DFT results

Measurements on bulk LiGaS2 (Pna21) find a band gap of 4.15 eV. HSE06@PBE predicts that the (10-10) facet of trigonal lithium thiogallate (LiGaS$_{2}$) (P-3m1) (18.3 Å film) has a computed band gap of 2.24 eV.
In experiments on AlP (phase not stated), the band gap is 2.45 eV (approximate). hybrid DFT (HSE06) gives wurtzite aluminum phosphide (P6$_{3}$mc) a computed band gap of 2.70 eV.
DFT (LDA) predicts that the hexagonal AlSc$_{2}$ (10-10) surface (P6$_{3}$/mmc) (4.2 Å film) has a computed band gap of 0.00 eV.
HSE06@PBE gives the orthorhombic barium iodide (001) surface (Pnma) (10.8 Å film) a computed band gap of 5.04 eV.
LAK predicts that Ti2WMoSi4 (Pmm2) has a computed band gap of 0.00 eV.
HSE06@PBE predicts that the trigonal Al$_{3}$As$_{2}$Sb (11-20) surface (P3m1) (4.2 Å film) has a computed band gap of 2.43 eV.
Experiment gives MoSe2 (R3m) an optical gap of 1.54 eV (nanostructure, 1 layer, photoluminescence). vdW-DF-C09 predicts that an ultrathin sheet of 3R-molybdenum diselenide (1 layer) has a computed band gap of 1.57 eV.
DFT-PBEsol predicts that Ge2SiN4 (P21/m) has a computed band gap of 2.88 eV.
In experiments on bulk GaSb (sphalerite, F-43m), the band gap is 0.72 eV. hybrid DFT (HSE06) gives the zincblende gallium antimonide (110) surface (11.0 Å film) a computed band gap of 1.00 eV.
HSEsol predicts that the (0001) surface of 4H-Ge (P63/mmc) (6.7 Å film, hydrogen-capped) has a computed band gap of 1.24 eV.
As measured, NaNbO3 (Pbcm) has a band gap of 3.4 eV (approximate typical value). HSE06@PBE predicts that N-phase sodium niobate has a computed band gap of 4.64 eV.
PBE+D3(BJ) predicts that the orthorhombic zinc silicon nitride (010) surface (9.4 Å film) has a computed band gap of 2.54 eV.
DFT-PBEsol gives the monoclinic Ti$_{2}$HfN$_{3}$ (010) surface (C2/c) (9.2 Å film) a computed band gap of 0.00 eV.
Experimentally, In2S3 (γ, P-3m1) has an optical gap of 1.88 eV (300 K, As-doped, absorption). PBE+D3(BJ) gives an ultrathin sheet of γ-indium sulfide (P-3m1) (1 layer) a computed band gap of 1.09 eV.
PBE+D3 predicts that Ga6As2SbP3 (Cm) has a computed band gap of 0.34 eV.
hybrid DFT (HSE06) predicts that Cu4InGaAl2O8 (P2/m) has a computed band gap of 2.52 eV.
GLLB-SC gives Zn4Se3S (Cm) a computed band gap of 2.60 eV.
HSE06@PBE gives Be2Zn4Te3Se3 (Cm) a computed band gap of 2.28 eV.
DFT (LDA) gives tetragonal Cu$_{4}$Zr$_{2}$ScHfSi$_{8}$ (I4mm) a computed band gap of 0.00 eV.
Measurements on Al0.5In0.5N (alloy, wurtzite, P63mc) find an optical gap of 2.56 eV (film, sputtered on sapphire, degenerate n-type 10^20-10^21 cm-3, Burstein-Moss shifted). HSE06@PBE predicts that InAlN2 (Cm) has a computed band gap of 2.28 eV.
In experiments on bulk Al2O3 (θ, C2/m), the band gap is 7.4 eV. HSE06+D3(BJ) gives the theta-alumina (100) surface (11.6 Å film) a computed band gap of 5.98 eV.
In the lab, GeO2 (P42/mnm) shows a band gap of 4.68 eV (rutile). PBE0@PBE gives rutile germanium dioxide (P4$_{2}$/mnm) a computed band gap of 4.06 eV.
hybrid DFT (HSE06) gives half-Heusler PtScSb (F-43m) a computed band gap of 1.00 eV.
HSE06@PBE gives monoclinic Al$_{6}$PSb$_{5}$ (Pm) a computed band gap of 1.19 eV.